Calculated properties

| crystal | symmetry | system | method | remark | formation energy [eV per atom] | experiment |
|---|---|---|---|---|---|---|
| Zr2N2O | Pm | - | DFT-PBEsol | - | -2.21 | - |
| hexagonal barium metatitanate | P6₃/mmc, hexagonal | - | DFT-PBE | - | -2.96 | BaTiO3 (P4mm): formation enthalpy -394.8 kcal/mol |
| trigonal ordered Ge₀.₇₅Sn₀.₂₅ | P3m1, trigonal | - | MACE-MPA-0 (machine-learned potential) | - | 0.04 | - |
| KNaH2S2 | Pm | - | DFT-PBEsol | doubtful: it includes the strain energy of another functional's geometry | -0.72 | - |
| trigonal InGa₅As₃P₃ | P3m1, trigonal | - | PET-OMat-S+D3(BJ) (machine-learned potential) | - | -0.28 | - |
| tetragonal In₄Sn₃Pb | I4̄2m, tetragonal | - | MACE-MPA-0 (machine-learned potential) | - | 0.06 | - |
| Ge3BiSb5Te12 | - | sheet | DFT-PBEsol | - | -0.10 | - |
| tetragonal Sr₂AsH | P4/mmm, tetragonal | - | PET-MAD-S 1.6 (machine-learned potential) | - | -1.03 | - |
| tetragonal ScAgTi₂O₆ | I4̄2m, tetragonal | - | DFT-r2SCAN | - | -2.87 | - |
| monoclinic TiVMoSi₆ | P2, monoclinic | - | DFT-PBE | - | -0.51 | - |
| MnFe2PtNi12 | R-3m | - | DFT-r2SCAN | - | -0.13 | - |
| trigonal MgGeZn₄O₆ | P3m1, trigonal | - | DFT-PBE | - | -1.50 | - |
| monoclinic Co₃Ni₂Si₁₀ | C2/m, monoclinic | - | DFT-PBE | - | -0.46 | - |
| tetragonal ordered Si₀.₅Ge₀.₅ | I4̄m2, tetragonal | - | LAK | - | 0.64 | - |
| orthorhombic FeCoC₂ | Pmc2₁, orthorhombic | - | SevenNet-0 (machine-learned potential) | doubtful: it relaxed to a cell whose proportions differ from the given one's by over 8% | 0.40 | - |
| cubic PbCaZrSnO₆ | F4̄3m, cubic | - | DFT-r2SCAN | doubtful: it includes the strain energy of another functional's geometry | -2.55 | - |
| orthorhombic ordered Mg₀.₅Zn₀.₅F₂ | Cmmm, orthorhombic | - | DFT-r2SCAN | doubtful: it includes the strain energy of another functional's geometry | -3.23 | - |
| monoclinic ordered HgS₀.₅Se₀.₅ | Cm, monoclinic | - | PET-OMat-S (machine-learned potential) | - | -0.15 | - |
| orthorhombic titanium orthosilicate | Pnc2, orthorhombic | - | SevenNet-l3i5 (machine-learned potential) | - | -2.75 | - |
| In5AlAs4P2 | Pmm2 | - | DFT-r2SCAN | - | -0.42 | - |
| CsSr2V3O10 | P4/mmm | - | PBE+U | - | -2.66 | - |
| monoclinic ordered In₀.₄Ga₀.₆P | C2, monoclinic | - | PET-MAD-S 1.6+D3(BJ) (machine-learned potential) | - | -0.44 | - |
| orthorhombic Hg₂MgTe₃ | Imm2, orthorhombic | - | DFT (LDA) | doubtful: it includes the strain energy of another functional's geometry | -0.33 | - |
| PdNiTe2Se2 | P2/m | - | DFT (LDA) | - | -0.29 | - |
| tetragonal Ba₂ZrHfO₆ | P4/mmm, tetragonal | - | DFT-PBEsol | doubtful: it includes the strain energy of another functional's geometry | -3.44 | - |
| GeTiO3 | Pm-3m | - | SCAN | - | -2.19 | - |
| cubic rhodium(IV) oxide | Fm3̄m, cubic | - | LAK | doubtful: it includes the strain energy of another functional's geometry | -0.76 | RhO2 (P42/mnm): formation enthalpy -245 kJ/mol (extrapolated from measurements at 850 to 1,050 K, at 298 K, from a solid-state electrochemical cell's emf) |
| tetragonal GeGaSbSe₄ | I4̄m2, tetragonal | - | DFT-PBEsol | - | -0.21 | - |
| trigonal ordered WS₁.₅Se₀.₅ | P3m1, trigonal | - | PET-OMat-S (machine-learned potential) | doubtful: it includes the strain energy of another functional's geometry | -0.46 | - |
| hexagonal zinc silicon nitride | P6̄m2, hexagonal | - | DFT (LDA) | - | 0.08 | - |
| hexagonal Ti₃Nb₂Al₃ | P6₃/mcm, hexagonal | - | DFT-PBEsol | - | -0.22 | - |
| Ge2Si3C3Sn2 | R3m | - | rev-vdW-DF2 | - | 0.38 | - |